Simulation summary

| crystal | space group | case | theory | calculated minimum vertical band gap [eV] | measured |
|---|---|---|---|---|---|
| SrPbZrTiO6 | Pmm2 | +1.5% uniaxial strain along [001] | HSE06 | 4.332 | - |
| orthorhombic Al4P2AsSb | Pmm2, orthorhombic | [010] axis strained uniaxially by +2% | PBEsol | 0.499 | - |
| Ca3PSb | Pmm2 | - | PBEsol | 0.338 | - |
| zirconium diselenide | - | two-dimensional structure | PBE0@PBE | 2.771 | - |
| IrS2 | Pnma | - | rev-vdW-DF2 | 0.613 | optical gap 0.9 eV (300 K, direct) |
| SnGeSi2O8 | Cmm2 | - | HSE06@PBE | 4.377 | - |
| trigonal Hg3S2Se | P3m1, trigonal | - | r²SCAN0+D4 | 0.646 | - |
| rhombohedral Mg3ScGaO6 | R3m, rhombohedral | +0.75% [1-100]/[0001] shear strain | PBE | 2.682 | - |
| tetragonal PZT 50/50 | P4/mmm, tetragonal | - | GW (G₀W₀@PBE) | 2.589 | - |
| ZrSSe | - | two-dimensional structure | BLYP+SOC | 1.112 | - |
| gallium(II) sulfide | - | two-dimensional structure | PBEsol | 2.841 | - |
| InZnSiN3 | Cc | - | HSE06@PBE | 3.213 | - |
| BaSrZr2O6 | Cmmm | - | PBE0@PBE | 5.982 | - |
| cubic PbCaZrHfO6 | F-43m, cubic | constrained to the PbCaZrTiO6 lattice | PBEsol | 3.272 | - |
| monoclinic Mg3Al2N4 | C2/c, monoclinic | [001] axis strained uniaxially by +1.5% | PBE0 | 4.538 | - |
| triclinic Bi3TaO7 | P-1, triclinic | - | HSE06@PBE | 3.716 | - |
| BaCaTi2O6 | P4/mmm | +0.5% uniaxial strain along [110] | PBEsol | 2.047 | - |
| tetragonal SrMgSe2 | P4/mmm, tetragonal | - | PBE0@PBE | 2.380 | - |
| monoclinic ordered In0.6Al0.4Sb | C2, monoclinic | - | PBE+D3(BJ) | 0.353 | - |
| Ba3SrTa2O9 | P-3m1 | -1.5% biaxial strain in the (0001) plane | LDA | 3.476 | - |
| orthorhombic ordered Sn0.5Si0.5O2 | Ima2, orthorhombic | - | HSE06@PBE | 4.317 | - |
| NaCl-type cesium fluoride | - | - | GW (G₀W₀@PBE) | 8.598 | - |
| ScAsSe2Te | - | two-dimensional structure | HSE06+D3(BJ) | 0.615 | - |
| cubic perovskite yttrium orthoaluminate | - | - | GW (G₀W₀@PBE) | 5.247 | - |
| rhombohedral Li2GeTeO6 | R3, rhombohedral | - | PBE | 1.855 | band gap 4.65 eV (powder, diffuse reflectance) |
| monoclinic CdZn3S3Se | Pm, monoclinic | biaxially strained by +1.5% in the (001) plane | GLLB-SC | 2.816 | - |
| TiSSe | - | two-dimensional structure, constrained to the SnSSe lattice | PBE | 0.343 | - |
| tetragonal Ba3Pb2O7 | I4/mmm, tetragonal | - | LDA | 0.797 | - |
| wurtzite lithium chloride | - | at a pressure of 4 GPa | HSE06@PBE | 7.606 | LiCl (Fm-3m) at ambient pressure: band gap 9.4 eV |
| Al2CS | R3m | -3.6% biaxial strain in the (0001) plane, other dimensions held | r²SCAN+D3(BJ) | 2.005 | - |
| CsRbGe2Cl6 | Pm | -1.6% uniaxial strain along [100] | PBEsol | 3.563 | - |
| Tl3SbS3 | R3m | - | GW (G₀W₀@PBE) | 1.781 | - |